| crystal | symmetry | method | V/N [Å3/atom] | lab value |
|---|---|---|---|---|
| Cs3CdBr5 | I4/mcm | DFT (PBE) | 44 | volume = 40.29 Å³/atom (diffraction) |
| MnTh2N2 | I4/mmm | r²SCAN+rVV10 | 22 | - |